Simulation summary

## Hf4FeCu3 (space group Pmmm), +2.4% biaxial strain in the (001) plane
PET-OMat-S (machine-learned potential) results
volume: 16.9 Å³/atom

## PbCu2O3 (space group #65)
DFT-r2SCAN results
volume: 13.7 Å³/atom

## BiAlO3 (space group #167)
MACE-MPA-0+D3(BJ) (machine-learned potential) results
volume: 10.9 Å³/atom

## Cr3Sn (space group #223)
r2SCAN-L results
volume: 13.5 Å³/atom

## Bi2S3 (space group Pccn), +2.4% biaxial strain in the (001) plane
MACE-MPA-0 (machine-learned potential) results
volume: 30.9 Å³/atom
experimental value: unstrained Bi2S3 (Pnma): volume 25.11 Å³/atom (diffraction)

## MnFeIn (space group #62)
DFT-PBEsol results
volume: 14.8 Å³/atom

## ordered Ge0.5Si0.5O2 (space group #109)
DFT-PBEsol results
volume: 8.6 Å³/atom

## FeNiAl2 (space group P4/mmm)
DFT-HSE06 results
volume: 11.5 Å³/atom

## Al2AgCu4 (space group #160)
DFT-PBEsol results
volume: 13.3 Å³/atom

## TaPtNi2 (space group #123)
AM05 results
volume: 13.1 Å³/atom

## La2Zn5Sn3 (space group #115)
DFT-r2SCAN results
volume: 22.8 Å³/atom

## Ba2CuAgSb2 (space group #187), +2% strain applied along the [11-20] axis
DFT-PBEsol results
volume: 29.6 Å³/atom

## Ga2CrTeO8 (space group #65)
DFT-r2SCAN results
volume: 10.2 Å³/atom

## InAsF6 (space group R-3)
SevenNet-l3i5 (machine-learned potential) results
volume: 16.4 Å³/atom

## Ba2MgF6 (space group #139)
DFT-HSE06 results
volume: 15.0 Å³/atom

## ZrMo2O8 (space group #164), under 4.5 GPa
rev-vdW-DF2 results
volume: 12.9 Å³/atom
experimental value: ZrMo2O8 (C2/c) at ambient pressure: volume 13.00 Å³/atom (diffraction)

## KLi2IrH6 (space group #164)
DFT-HSE06 results
volume: 13.4 Å³/atom

## HfZr2Rh3 (space group #71)
OFR2 results
volume: 17.6 Å³/atom

## Pb2CGe (space group #160)
DFT-r2SCAN results
volume: 25.2 Å³/atom

## YScZnIn (space group #129)
DFT-PBEsol results
volume: 21.8 Å³/atom

## ordered Ge0.5Sn0.5STe (space group #164)
DFT (LDA) results
volume: 23.9 Å³/atom

## Cr4NiGaC2 (space group #187), +1.5% strain applied along the [11-20] axis
PET-OMat-S (machine-learned potential) results
volume: 10.8 Å³/atom

## Be4CdTe5 (space group #156)
PET-MAD-S 1.6 (machine-learned potential) results
volume: 25.0 Å³/atom

## Heusler MnCo2Si (space group #225), biaxially strained by +2% in the (111) plane
DFT-PBEsol results
volume: 11.1 Å³/atom
experimental value: unstrained MnCo2Si (Fm-3m): volume 11.09 Å³/atom (diffraction)